[GW (G₀W₀@LDA)] cubic perovskite potassium metaniobate: calculated E_g = 2.58 eV
[DFT (PBE)] iron cobalt gallium carbide Fe3Co3Ga2C (P4mm): near-Fermi-level density of states (DOS, window half-width ≈ 0.2 eV) = 0.677 states/eV per atom, spin polarization near E_F = -58.08 %, highest spin moment of any atom = 2.455 μB
[PET-OMAD-S (machine-learned potential)] PbNb2O6 (lead niobate) (R3), +1% isotropic strain within the (0001) plane: E(ε) − E(0) = 1.663 meV per atom, direction-averaged in-plane stress σ_ip (positive for tension) = 1.896 GPa
[HSE03] NaMnO2 (sodium manganese(III) oxide) (P-1), +0.5% [001] uniaxial strain: highest spin moment of any atom = 3.299 μB [measured: unstrained NaMnO2 (P-1): ordered moment = 2.92 μB (for Mn, neutron powder diffraction)]
[MACE-MPA-0 (machine-learned potential)] L12 TaCo3 (remark: without LO-TO splitting): ω_max(Γ) = 231 1/cm
[optB88-vdW] calcium titanium oxide CaTi4O8 (R-3m): magnetic moment = 0.07 μB/atom
[DFT (PBE)] zirconium tin selenide ZrSnSe4, two-dimensional crystal: formation energy = -0.80 eV per atom
[DFT (PBE)] tiemannite (mercury(II) selenide): longitudinal sound velocity v_l (polycrystalline) = 2.855 km/s, polycrystalline shear wave velocity = 1.352 km/s, elastic Debye temperature θ_D = 144.5 K [measured: Debye temperature = 151 K (zincblende, from elastic constants, low-temperature limit)]
[GFN1-xTB (tight binding)] BN (boron nitride) (P6_3/mmc), +2% biaxial (0001) strain at constant perpendicular cell length: calculated E_g (direct) = 3.193 eV [measured: BN (hexagonal (h-BN), P63/mmc): smallest direct gap = 6.45 eV (film, doped, 300 K, photocurrent excitation spectroscopy)]
[r2SCAN meta-GGA] AgNiSn2 intermetallic (P-3m1): near-Fermi-level density of states (DOS, window half-width ≈ 0.2 eV) = 0.414 states/eV per atom, average Fermi velocity = 7.983 10⁵ m/s
[DFT (PBEsol)] ThSb2 (thorium diantimonide) (P4/nmm), +0.75% isotropic strain within the (110) plane: lowest optical phonon frequency at Γ (imaginary shown as negative) = 47.40 1/cm
[r2SCAN meta-GGA] InBN2 (R3m): average electron effective mass = 0.19 m_e
[PET-OMat-S (machine-learned potential)] tantalum chromium carbide TaCrC2 (P4/mmm): incompressibility = 244 GPa
[r2SCAN+rVV10] HfAu3 (R-3m): near-Fermi-level density of states (DOS, window half-width ≈ 0.4 eV) = 0.586 states/eV per atom
[DFT (PBEsol)] AuAg3In2 intermetallic (P-6m2): mass density = 11.22 g/cm^3, avg. NN distance r_NN = 2.765 Å, a-axis lattice constant = 4.728 Å, unit-cell edge length c = 5.734 Å, Ag-site bond distance averaged over the first neighbor shell = 3.022 Å
[vdW-DF-C09] TiTaCo8Cu2 (R3m), -3% uniaxial strain along [0001]: near-Fermi-level density of states (DOS, window half-width ≈ 0.4 eV) = 1.264 states/eV per atom, spin polarization near E_F = -44.21 %, highest spin moment of any atom = 0.979 μB
[DFT-LDA] MoC (molybdenum monocarbide) (F-43m): average volume per atom = 12.3 Å3/atom
[DFT (PBE)] calcium molybdenum iron silicide Ca2MoFeSi2 (P-4m2), at a pressure of 1.5 GPa: magnetic moment = 0.39 μB/atom
[PET-OMat-S (machine-learned potential)] Mg3SbH3 (Pm-3m): average volume per atom = 20.7 Å3/atom
[r2SCAN+rVV10] cubic cesium triiodogermanate (Pm-3m) (remark: doubtful: it includes the strain energy of another functional's geometry): formation energy = -1.14 eV per atom
[PBE+D4] magnesium cadmium zinc oxide MgCd2ZnO4 (Pm), +1.6% isotropic strain within the (100) plane: calculated E_g = 0.59 eV
[DFT (PBEsol)] MnFeCoNi (Pmm2), +0.8% biaxial strain in the (001) plane: magnetic moment = 0.91 μB/atom [measured: unstrained MnFeCoNi (fcc, Fm-3m): saturation moment per atom = 0.19 μB (as-cast, not at 0 K)]
[DFT (PBE)] strontium rhodium phosphide SrRh2P2 (I4/mmm): calculated E_g = 0.00 eV
[PET-OMat-S (machine-learned potential)] hafnium zirconium molybdenum nitride HfZrMo2N4 (C2): Hill shear modulus = 139.2 GPa, E_VRH = 357.6 GPa, maximum phonon frequency at Γ (simulation cell) = 630.7 1/cm, total energy with respect to the Pmm2 configuration with 46% unlike-atom pairs = -107.7 meV per atom